Simulation summary

Pt₅Al intermetallic (space group P6̄2m), at the lattice parameters of Pt₅In / r2SCAN (remark: without LO-TO splitting) / top zone-centre optical mode: 166 cm⁻¹
KAg2PSe4 (space group I-42m) / PBEsol (remark: without LO-TO splitting) / top zone-centre optical mode: 400 cm⁻¹
strontium copper zirconium selenide (Sr₂Cu₂ZrSe₅) (space group C2/m) / MACE-MPA-0 (machine-learned potential) (remark: without LO-TO splitting) / top zone-centre optical mode: 189 cm⁻¹
indium gallium aluminum phosphide (In₂GaAlP₄) (space group P3m1), under 8 GPa pressure / GAM (remark: without LO-TO splitting) / top zone-centre optical mode: 478 cm⁻¹
Cd₃Mg₃S₂Se₄ (space group P3m1) / r2SCAN (remark: without LO-TO splitting) / top zone-centre optical mode: 334 cm⁻¹
TiPt₃ intermetallic (space group I4/mmm) / MACE-MPA-0 (machine-learned potential) (remark: without LO-TO splitting) / top zone-centre optical mode: 182 cm⁻¹
Pb2HgSn3Se6 (space group C2/m), -1% uniaxial strain along [010] / PBEsol (remark: without LO-TO splitting) / top zone-centre optical mode: 151 cm⁻¹
Cs3K2AgSb2 (space group R-3m), -4.5% biaxial strain in the (0001) plane, other dimensions held / PET-OMAD-S (machine-learned potential) (remark: without LO-TO splitting) / top zone-centre optical mode: 179 cm⁻¹
ordered Cs₀.₅Li₂.₅Bi (space group P3m1) / r2SCAN (remark: without LO-TO splitting) / top zone-centre optical mode: 429 cm⁻¹
Co₂IrAl₃ intermetallic (space group P4/mmm) / r2SCAN (remark: without LO-TO splitting) / top zone-centre optical mode: 425 cm⁻¹
NiPtAl2 (space group P4/mmm), -0.8% uniaxial strain along [001] / PBEsol (remark: without LO-TO splitting) / top zone-centre optical mode: 344 cm⁻¹
WPt₅ intermetallic (space group P6̄2m) / EAM (force field) (remark: without LO-TO splitting) / top zone-centre optical mode: 148 cm⁻¹
magnesium zinc selenide (MgZn₂Se₃) (space group Cmc2₁), at the lattice parameters of MgZn₂S₃ / PBEsol (remark: without LO-TO splitting) / top zone-centre optical mode: 358 cm⁻¹
yttrium indium nitride (Y₃InN) (space group Pm3̄m), (001) in-plane biaxial strain of +0.75% / PET-OMat-S (machine-learned potential) (remark: without LO-TO splitting) / top zone-centre optical mode: 407 cm⁻¹
niobium trialuminide (space group P4/mmm) / r2SCAN (remark: without LO-TO splitting) / top zone-centre optical mode: 308 cm⁻¹
potassium rhodium selenide (KRhSe₂) (space group R3m) / HSE06 (remark: without LO-TO splitting) / top zone-centre optical mode: 248 cm⁻¹
rock salt cadmium oxide, ε_[001] = -1.6%, uniaxial / r2SCAN (remark: without LO-TO splitting) / top zone-centre optical mode: 309 cm⁻¹; vs experiment: unstrained CdO (rocksalt, Fm-3m): highest zone-centre phonon 262 cm⁻¹ (infrared measurements)
InAl₅As₃Sb₃ (space group P3m1), (112̄0) in-plane biaxial strain of -0.5% / r2SCAN (remark: without LO-TO splitting) / top zone-centre optical mode: 376 cm⁻¹
hexagonal lanthanum oxide / PBEsol (remark: without LO-TO splitting) / top zone-centre optical mode: 439 cm⁻¹; vs experiment: highest zone-centre phonon 408 cm⁻¹ (single crystal, Raman spectroscopy)
IrSnSe4 (space group C2/m), +1.6% biaxial strain in the (100) plane, other dimensions held / rVV10 (remark: without LO-TO splitting) / top zone-centre optical mode: 195 cm⁻¹
Sn₂Ge₂Se₃Te (space group Pm), ε_[010] = +4.5%, uniaxial / rVV10 (remark: without LO-TO splitting) / top zone-centre optical mode: 189 cm⁻¹
magnesium beryllium zinc sulfide (MgBeZn₂S₄) (space group P3m1) / PET-OMat-S (machine-learned potential) (remark: without LO-TO splitting) / top zone-centre optical mode: 571 cm⁻¹
Sc₃RhIn₂ intermetallic (space group P4/mmm) / r2SCAN (remark: without LO-TO splitting) / top zone-centre optical mode: 257 cm⁻¹
gallium selenide (space group Fm3̄m) / r2SCAN (remark: without LO-TO splitting) / top zone-centre optical mode: 80 cm⁻¹; vs experiment: GaSe (ε, P-6m2): highest zone-centre phonon 308 cm⁻¹ (298 K, A1' mode, Raman)
hexagonal cadmium telluride / LDA (remark: without LO-TO splitting) / top zone-centre optical mode: 154 cm⁻¹; vs experiment: CdTe (F-43m): highest zone-centre phonon 141 cm⁻¹ (Raman scattering)
Au₂CuSn intermetallic (space group Pm) / MACE-MPA-0 (machine-learned potential) (remark: without LO-TO splitting) / top zone-centre optical mode: 182 cm⁻¹
rutile ruthenium dioxide, (001) in-plane biaxial strain of -2.25% / r2SCAN (remark: without LO-TO splitting) / top zone-centre optical mode: 770 cm⁻¹; vs experiment: unstrained RuO2 (rutile, P42/mnm): highest zone-centre phonon 715 cm⁻¹ (B2g, highest of Raman-active modes only, Raman scattering)
ZrTaGa intermetallic (space group Imma) / HSE06 (remark: without LO-TO splitting) / top zone-centre optical mode: 281 cm⁻¹
calcium copper tin nitride (Ca₂CuSnN) (space group P4/mmm) / MACE-MPA-0 (machine-learned potential) (remark: without LO-TO splitting) / top zone-centre optical mode: 682 cm⁻¹
ReCu₄In intermetallic (space group F4̄3m) / HSE06 (remark: without LO-TO splitting) / top zone-centre optical mode: 345 cm⁻¹
ordered In₀.₇₅Ga₀.₂₅As (space group P4̄m2), (110) in-plane biaxial strain of +1.5% / PET-OMAD-S (machine-learned potential) (remark: without LO-TO splitting) / top zone-centre optical mode: 234 cm⁻¹
Mg₂GeSiAs₄ (space group I4̄) / r2SCAN (remark: without LO-TO splitting) / top zone-centre optical mode: 384 cm⁻¹